Calculated properties

| crystal | space group | system | method | average volume per atom [Å3/atom] | observed |
|---|---|---|---|---|---|
| B1 lithium bromide | - | - | PBE+SOC | 21.3 | volume 20.81 Å³/atom (diffraction) |
| ceria (cerium dioxide) | - | under 4 GPa pressure | SevenNet-l3i5 (machine-learned potential) | 13.3 | CeO2 (Fm-3m) at ambient pressure: volume 13.20 Å³/atom (diffraction) |
| wurtzite ZnO | P63mc | +1% biaxial strain in the (0001) plane | Tersoff (force field) | 11.9 | unstrained ZnO (P63mc): volume 11.90 Å³/atom (298 K, diffraction) |
| Rb2HgO2 | No. 139 | - | GGA-PBEsol | 24.1 | volume 24.20 Å³/atom (diffraction) |